According to DFT (r2SCAN), Y3Sc2InN6 [P3m1] has a V/N of 13 A^3/atom.

At the PET-OMat-S (machine-learned potential) level, MnFeCoNi5 [Pmm2] ((001) in-plane biaxial strain of +3.6%) shows a V/N of 11 A^3/atom.

According to DFT (PBE), MgZn3Se4 [P3m1] ((0001) in-plane biaxial strain of +3%) has a V/N of 25 A^3/atom.

According to MACE-MPA-0 (machine-learned potential), ZrSiO4 [P2] has a V/N of 19 A^3/atom. In experiments on ZrSiO4 (I41/amd), the volume is 10.99 Å³/atom (diffraction).

At the DFT (PBE) level, zinc-blende ZnSe [F-43m] (-1.5% biaxial strain in the (001) plane) shows a V/N of 24 A^3/atom. In the lab, unstrained ZnSe (F-43m) shows a volume of 22.76 Å³/atom (diffraction).

According to DFT (PBE), HfZr2TiO8 [P-4m2] has a V/N of 11 A^3/atom.

At the DFT (PBE) level, Pb2TiSnO6 [Pmm2] shows a V/N of 14 A^3/atom.

At the MACE-MPA-0 (machine-learned potential) level, SrPbSn2O6 [I-42m] shows a V/N of 14 A^3/atom.

At the DFT (r2SCAN) level, K4CdP2 [R-3m] (+1.6% uniaxial strain along [11-20]) shows a V/N of 36 A^3/atom.

According to DFT (PBE), Ga8P7As [F-43m] ((111) in-plane biaxial strain of +0.75%) has a V/N of 21 A^3/atom.

According to DFT (PBEsol), half-Heusler DyPtBi ((001) in-plane biaxial strain of +1.2%) has a V/N of 25 A^3/atom.

At the MACE-MPA-0 (machine-learned potential) level, CdZn5O6 [Cm] shows a V/N of 13 A^3/atom.

According to GFN1-xTB (tight binding), rock-salt AgCl (P21/m before relaxation) has a V/N of 22 A^3/atom. When AgCl (Fm-3m) is measured, the volume is 21.33 Å³/atom (diffraction).

According to MACE-MPA-0 (machine-learned potential), In2TeS [Fmmm] has a V/N of 31 A^3/atom.

At the EAM (force field) level, Ti2W3 [C2/m] shows a V/N of 17 A^3/atom.

According to WC, Cd4MnS5 [R3m] has a V/N of 24 A^3/atom.

At the DFT (PBE) level, Ti3Mo3Al2C4 [P-3m1] shows a V/N of 12 A^3/atom.

According to GFN1-xTB (tight binding), MoSeS [P-6m2] ((0001) in-plane biaxial strain of +0.75%) (remark: doubtful: it relaxed to a cell whose proportions differ from the given one's by over 8%) has a V/N of 19 A^3/atom.

At the SevenNet-l3i5 (machine-learned potential) level, Zr2GeO6 [Immm] shows a V/N of 11 A^3/atom.

According to PET-OMat-S (machine-learned potential), cubic BaTiO3 has a V/N of 13 A^3/atom. Measurements on it find a volume of 12.89 Å³/atom (diffraction).

At the DFT (PBE) level, Ta3VO10 [Cm] shows a V/N of 16 A^3/atom.

At the EAM (force field) level, TaW4Mo3 [Cmmm] (under uniaxial strain of +2% in the [010] direction) shows a V/N of 16 A^3/atom.

According to DFT (PBEsol), ScTlSe2 [R-3m] (under uniaxial strain of -2.4% in the [0001] direction) has a V/N of 25 A^3/atom.

According to MACE-MPA-0 (machine-learned potential), Pb2BiTaO6 [P4/mmm] has a V/N of 16 A^3/atom.